DFT results

LiMgZn2AlSe5 (P3m1) by r²SCAN -> V/N 22.8 Å³ per atom
intermetallic ZrTaGa4 (#12) by r²SCAN -> V/N 16.7 Å³ per atom
Ba4F4LiNa3Te4 (#111) by r²SCAN+rVV10 -> V/N 26.5 Å³ per atom
Ba16Hf8S35 (barium hafnium sulfide) (#1) by r²SCAN+rVV10 -> V/N 27.0 Å³ per atom
Rb2Co3Ga13 (Cmcm) by r²SCAN+rVV10 -> V/N 18.8 Å³ per atom
TlGe52Bi (R3m) by r²SCANh -> V/N 23.2 Å³ per atom
Sr2LaN2 (strontium lanthanum nitride) (#166) by r²SCAN+rVV10 -> V/N 24.8 Å³ per atom
Li2AcInSe4 (lithium actinium indium selenide) (#121) by r²SCAN -> V/N 25.3 Å³ per atom
intermetallic Co8ZnAl7 (#221) by r²SCAN -> V/N 11.4 Å³ per atom
Se5TeW3 (#8) by r²SCAN+rVV10 -> V/N 21.6 Å³ per atom
intermetallic MnCo2 (#139) by r²SCAN -> V/N 11.8 Å³ per atom
LiPtRhO4 (lithium platinum rhodium oxide) (#11) by r²SCAN -> V/N 11.4 Å³ per atom
AsSi2TeZr2 (#129) by r²SCAN -> V/N 19.6 Å³ per atom
HSbSi (#164) by r²SCAN+D4 -> V/N 23.1 Å³ per atom
GaN (gallium nitride) (#136) by HSE -> V/N 11.9 Å³ per atom [measured: GaN (P63mc): volume = 11.52 Å³/atom (diffraction)]
NaFeO3 (sodium iron oxide) (#74) by r²SCAN+U -> V/N 10.4 Å³ per atom
Cu7HgI7Te (#160) by r²SCAN -> V/N 28.5 Å³ per atom
Sc35GeN31 (P4mm) by r²SCAN -> V/N 12.2 Å³ per atom
ZnBeS2 (zinc beryllium sulfide) (#26) by r²SCAN -> V/N 16.9 Å³ per atom
antiperovskite BiMg3N by r²SCAN -> V/N 16.9 Å³ per atom
As2Ba3GaNaTe2 (#14) by r²SCAN+rVV10 -> V/N 34.0 Å³ per atom
Na2LaNdTe4 (sodium lanthanum neodymium telluride) (#8) by r²SCAN -> V/N 34.0 Å³ per atom
SrSc2Se4 (strontium scandium selenide) (#10) by HSEsol -> V/N 26.4 Å³ per atom
F6Ge2Ni (#205) by r²SCANh -> V/N 16.2 Å³ per atom
SrIBr (P-3m1) by r²SCAN -> V/N 43.3 Å³ per atom
MgBe2Te3 (magnesium beryllium telluride) (#9) by r²SCAN+rVV10 -> V/N 25.7 Å³ per atom
Na2ZnNiO4 (sodium zinc nickel oxide) (#91) by r²SCAN -> V/N 9.9 Å³ per atom
rosiaite-type NiO6Sb2 (#162) by r²SCAN+U -> V/N 11.4 Å³ per atom
ScHf4N5 (scandium hafnium nitride) (#87) by r²SCAN -> V/N 11.5 Å³ per atom
Sr2Mg3Se5 (strontium magnesium selenide) (#10) by r²SCAN+rVV10 -> V/N 27.9 Å³ per atom
SrCaU2O8 (strontium calcium uranium oxide) (#166) by r²SCAN -> V/N 13.2 Å³ per atom
La15AgCu16O48 (lanthanum silver copper oxide) (#139) by r²SCAN+U -> V/N 11.5 Å³ per atom